Simulation summary

[optB86b-vdW] Sr2NCl (space group No. 166): cell volume per atom = 22.7 Å³ per atom [experiment: volume = 22.81 Å³/atom (diffraction)]
[r²SCAN] Sc6Mg2N (space group No. 225), (110) facet: E_vac − EF = 3.46 eV
[r²SCAN] Cd3ZnTe4 (space group No. 215), gap: own, wavelength: 589, thickness: 500: theoretical optical absorption edge minus bandgap = 0.04 eV, theoretical Kane parameter Ep for the transition across the lowest direct bandgap = 12.61 eV, refractive index n (λ = 589 nm) = 3.05, birefringence Δn at 589 nm = 0.000
[r²SCAN] TaNbO4 (space group C2/m): a-axis lattice thermal conductivity at 300 K (r2SCAN, phonon BTE) = 9.91 W/(m K), b-axis lattice thermal conductivity at 300 K from the Boltzmann transport equation with r2SCAN = 14.81 W/(m K), lattice thermal conductivity along the c axis at 300 K (BTE, r2SCAN) = 9.52 W/(m K), phonon mean-free-path at a normalised accumulated thermal conductivity of 0.5 at 300 K (Peierls–Boltzmann equation, r²SCAN) = 60.2 nm, r2SCAN-BTE orientationally averaged lattice thermal conductivity at 300 K in the isotopically pure limit = 11.29 W/(m K), proportion of heat-carrying phonon scattering due to four-phonon interactions in an r2SCAN BTE calculation at 300 K = 4.7 %
[r²SCAN] LiZn2GaS4 (space group I-42m), (001) surface: surface energy σ = 0.74 J m⁻²
[MPB, on r²SCAN with the gap of HSE06] CsNbB2O6 (space group No. 31): minimum pitch between two waveguides at 450 nm = 1085 nm
[r²SCAN+U] Sr2VCl6 (space group No. 14): cell volume per atom = 25.4 Å³ per atom
[r²SCAN] Na2CN2 (space group C2/m): maximum phonon frequency ω_max at the Gamma point (no NAC) = 2052 cm-1, Raman shift of the strongest line from 700 to 1400 cm⁻¹ = 1288 cm-1, scattering efficiency S of the strongest band at Raman shifts from 700 to 1400 cm⁻¹ = 83.0 10⁻⁹ per cm and steradian, area of the dominant Raman band in the 700–1400 cm⁻¹ window normalised to the whole-spectrum area = 25 %, total Raman dS/dΩ (non-LO modes, 700–1400 cm⁻¹) = 83.0 10⁻⁹ per cm and steradian
[HSE06] ReO3-type AlF3: theoretical lowest direct bandgap = 11.00 eV [experiment: AlF3 (R-3c): band gap = 11.0 eV (approximate value)]
[r²SCAN+rVV10] cubic Rb3Bi: net magnetization = 0.00 μB/atom
[r²SCAN] La2Y2Rh3 (space group No. 12), spin-orbit: if heavy: r2SCAN square-wire resistivity ρ (w = 8 nm, T = 300 K, any SOC correction included) = 55.4 uOhm cm
[r²SCAN+rVV10] ScPt2In2 (space group No. 164), (0001) facet: surface energy σ = 1.25 J m⁻²
[r²SCAN] MgBe2N2 (space group P-3m1): K0 = 198 GPa
[r²SCAN+U] Na3Cu2FeO6 (space group No. 12): theoretical Kane parameter Ep for the transition across the lowest direct bandgap = 0.06 eV, theoretical optical absorption edge minus bandgap = 0.22 eV, birefringence Δn at 589 nm = 1.715, refractive index n (λ = 589 nm) = 2.75
[r²SCAN] RbInW2O8 (space group No. 164), (0001) facet: E_vac − E_VBM = 6.81 eV
[PBE0] Sr3SiO (space group No. 62): net magnetization = 0.00 μB/atom
[r²SCAN] PrZn5 (space group No. 191): K0 = 86 GPa
[r²SCAN] Sr3TaAs3O (space group No. 62): modulus of rigidity = 24 GPa, Young's modulus E = 61 GPa
[phonons alone in r²SCAN, at 300 K] Zr2Ni3 (space group No. 43): electron MFP at 300 K (r²SCAN, incl. SOC correction if any) = 2.6 nm, ρph(300 K) = 95.82 uOhm cm [experiment: Zr2Ni3 (amorphous): resistivity = 175 μΩ cm]
[r²SCAN+rVV10, with independent particles] Hg4Te3S (space group Pmn21): film extinction coefficient at 248 nm = 1.12, thin-film refractive index (n) at λ = 248 nm = 2.21
[GGA-PBEsol] ZrPdSb (space group Pnma): K0 = 146 GPa
[r²SCANh] In3AlN4 (space group No. 8): net magnetization = 0.00 μB/atom
[r²SCAN+U] LiVOF3 (space group P21): thermal-conductivity-weighted median phonon mean free path Λ50 at 300 K (Boltzmann transport, r2SCAN with Hubbard U) = 16.7 nm, four-phonon scattering fraction for heat-carrying modes at 300 K from the Boltzmann transport equation with r2SCAN+U = 16.0 %, ratio of polycrystalline (50 nm grains) to single-crystal lattice thermal conductivity at 300 K in r2SCAN+U = 74.9 %
[r²SCAN] ScTe5 (space group No. 63), (041) facet: surface energy σ = 0.11 J m⁻²
[Boltzmann equation in PBEsol] hexagonal La2O2S (space group No. 164), temperature: 300: PBEsol-BTE ⟨κ_lat⟩ at 300 K = 11.06 W/(m K), phonon thermal conductivity κph in the direction where it is lowest, from the Boltzmann equation with the PBEsol functional at 300 K = 8.76 W/(m K), κL,max/κL,min at 300 K from the PBEsol phonon BTE = 1.40, average phonon linewidth-to-frequency ratio at 300 K from the Boltzmann transport equation with PBEsol = 1.71 %, coherence fraction κC/κL at 300 K (PBEsol, BTE) = 1.12 % [experiment: thermal conductivity = 0.05 W/(cm K) (hexagonal, single crystal)]
[AMSET without the carriers' screening of phonons (r²SCAN's bands fitted to HSE06's, with spin-orbit coupling)] beta-GaTe: AMSET-predicted p-type electrical conductivity at a carrier density of 10¹⁹ cm⁻³ and T = 300 K = 221 S/cm, hole mobility at p = 10¹⁹ cm⁻³ and 300 K (AMSET) = 138 cm2/V·s
[the bands' velocities (r²SCAN, with PBEsol's spin-orbit correction)] Li3Ir2In3 (space group No. 160): r2SCAN plasma frequency = 4.78 eV
[r²SCAN] Cu2SiTe2Se (space group No. 36): a-axis lattice thermal conductivity at 300 K (r2SCAN, phonon BTE) = 4.93 W/(m K), b-axis lattice thermal conductivity at 300 K from the Boltzmann transport equation with r2SCAN = 4.82 W/(m K), lattice thermal conductivity along the c axis at 300 K (BTE, r2SCAN) = 5.17 W/(m K), phonon mean-free-path at a normalised accumulated thermal conductivity of 0.5 at 300 K (Peierls–Boltzmann equation, r²SCAN) = 119.1 nm, r2SCAN-BTE orientationally averaged lattice thermal conductivity at 300 K in the isotopically pure limit = 5.06 W/(m K), proportion of heat-carrying phonon scattering due to four-phonon interactions in an r2SCAN BTE calculation at 300 K = 12.8 %
[r²SCAN+rVV10] BaMg2S3 (space group No. 71) (remark: without LO-TO splitting): ω_max(Γ) = 350 cm-1
[HSE06] YCu2ScTe4 (space group P3m1): theoretical lowest direct bandgap = 1.48 eV
[r²SCAN] Ti2CdC MAX phase: intermediate principal plasma energy normalized to the largest = 1, solar absorptance of a flat surface = 48 %, light transmittance τv of a layer of thickness 200 nm under daylight illumination = 0.00 %, LSPR quality factor −ε′/ε″ (λ = 555 nm) = 0.00, 555 nm reflectivity = 40 %, polarised reflectance contrast ΔR at 555 nm = 4 points
[r²SCAN, with independent particles] Sc2CuSi2 (space group No. 127): film extinction coefficient at 193 nm = 2.46, thin-film refractive index (n) at λ = 193 nm = 1.69